Calculated properties

Calculations on YPbS2 (P4/mmm) with PET-OMAD-S (machine-learned potential) yield a cell volume per atom of 23.0 Å3/atom.

Experiment gives ZnSe (F-43m) at ambient pressure a volume of 22.55 Å³/atom (diffraction). Calculations on zinc-blende ZnSe (F-43m) (at 2 GPa) with GGA-PBEsol yield a cell volume per atom of 21.7 Å3/atom.

With GGA-PBEsol, we obtain for Hf2NbN3 (P-3m1) a mean density of states in a window of roughly ±0.2 eV centred on EF of 0.335 states/eV per atom, a Drude ħω_p (rms average over x, y and z) of 8.213 eV, a ħω_p,ab of 8.629 eV, a c-axis Drude plasma frequency of 7.309 eV, a product of resistivity and electron mean free path, averaged over directions of 6.984 10⁻¹⁶ Ω m² and a ρλ figure of merit for basal-plane transport of 6.205 10⁻¹⁶ Ω m².

Experiment gives unstrained TiN (Fm-3m) a plasma energy of 7 eV. Calculations on titanium nitride (uniaxially strained by -1% along [111]) with GGA-PBEsol yield a mean density of states in a window of roughly ±0.2 eV centred on EF of 0.402 states/eV per atom, a ⟨vF⟩ of 7.312 10⁵ m/s, a Drude ħω_p (rms average over x, y and z) of 7.966 eV, a ħω_p,ab of 7.934 eV, a c-axis Drude plasma frequency of 8.031 eV and a product of resistivity and electron mean free path, averaged over directions of 5.895 10⁻¹⁶ Ω m².

Experimentally, MgLa (Pm-3m) has a = 3.96 Å (diffraction). Calculations on B2 MgLa (Pm-3m) with GGA-PBEsol yield a crystallographic density Dx of 4.546 g/cc, a mean distance to the closest neighbouring atom of 3.383 Å, a lattice parameter along the a axis of 3.906 Å and a mean distance d_avg of the 8 nearest atoms from the La site of 3.383 Å.

When KF (Fm-3m) is measured, the shear modulus is 16.7 GPa (NaCl structure, polycrystal, 298 K, Voigt-Reuss-Hill average of single-crystal constants, from single-crystal elastic constants), the Young's modulus is 42.58 GPa (NaCl structure, polycrystal, 298 K, Voigt-Reuss-Hill average of single-crystal constants, from single-crystal elastic constants), the C11 is 65.6 GPa (single crystal, 300 K), the C12 is 14.6 GPa (NaCl structure, single crystal, 298 K, adiabatic, ultrasonic) and the C44 is 12.32 GPa (single crystal, 300 K). With DFT-LDA, we obtain for KF (Fm-3m) a G_VRH of 21.27 GPa, a Hill Young's modulus EH of 55.03 GPa, a c11 of 98.51 GPa, a c12 of 17.40 GPa and a c44 of 13.39 GPa.

With PET-OMAD-S+D3(BJ) (machine-learned potential), we obtain for MgAl2O4 spinel (Fd-3m) (-4.5% biaxial strain in the (001) plane, other dimensions held) an E_strain of 55.27 meV per atom and an average in-plane normal stress (+ tensile, − compressive) of -23.00 GPa.

With r2SCAN+D3(BJ), we obtain for brucite MgH2O2 (under +3.6% shear between [11-20] and [1-100]) a mean distance to the closest neighbouring atom of 1.183 Å, a minimum first-shell coordination distance d_min of H of 0.963 Å and a maximum distance from H to its first-shell neighbors of 0.963 Å.

When TiB2 (P6/mmm) is measured, the C33 is 440 GPa (hexagonal, single crystal, 298 K), the C44 is 262.6 GPa (single crystal, 300 K), the Poisson's ratio is 0.11 (polycrystal), the longitudinal speed of sound is 11.4 km/s (polycrystal, 293 K, evaluation of measured elastic moduli), the transverse speed of sound is 7450 m/s, or 7.45 km/s (ceramic, ultrasonic) and the Debye temperature is 820 K (calorimetric, low-temperature heat capacity). Calculations on hexagonal titanium diboride with GGA-PBEsol yield a c33 of 476.0 GPa, a c44 of 276.6 GPa, a ν_VRH of 0.119, a longitudinal wave velocity of the polycrystalline aggregate of 11.69 km/s, a transverse sound velocity vt of the polycrystalline aggregate of 7.685 km/s and a ΘD (elastic) of 1234 K.

With r²SCAN, we obtain for beta-PdCu (5 GPa) (remark: doubtful) a mean density of states in a window of roughly ±0.2 eV centred on EF of 0.568 states/eV per atom.

Calculations on LiCu2Al (Fm-3m) with r²SCAN yield a mean density of states in a window of roughly ±0.2 eV centred on EF of 0.263 states/eV per atom and a ⟨vF⟩ of 11.56 10⁵ m/s.

With MACE-MPA-0 (machine-learned potential), we obtain for W2RuAl5 (P4/mmm) a lowest zone-centre optic mode frequency (negative when imaginary) of -83.31 1/cm.

With optB88-vdW, we obtain for BaAu2 (P6/mmm) (under biaxial strain of -1% in the (10-10) plane) a mean density of states in a window of roughly ±0.2 eV centred on EF of 0.319 states/eV per atom, a ⟨vF⟩ of 6.299 10⁵ m/s, an E_strain of 1.045 meV per atom and an average in-plane normal stress (+ tensile, − compressive) of -0.555 GPa.

In the lab, Ag3In (Pm-3m) shows a volume of 17.79 Å³/atom (diffraction). Calculations on Ag3In (Pmm2) with PET-MAD-S 1.6 (machine-learned potential) yield a cell volume per atom of 18.5 Å3/atom.

In experiments on unstrained BP (F-43m), the shear modulus is 136 GPa, the Young's modulus is 324 GPa and the Poisson's ratio is 0.19. With GGA-PBEsol, we obtain for zinc-blende boron phosphide (uniaxially strained by -2.4% along [111]) a G_VRH of 167.4 GPa, a Hill Young's modulus EH of 384.2 GPa, an E_strain of 8.887 meV per atom, a uniaxial stress σ (positive in tension) of -10.35 GPa and a ν_VRH of 0.147.

With r²SCAN, we obtain for TiMoCu2 (P-6m2) a formation enthalpy of 0.27 eV/atom.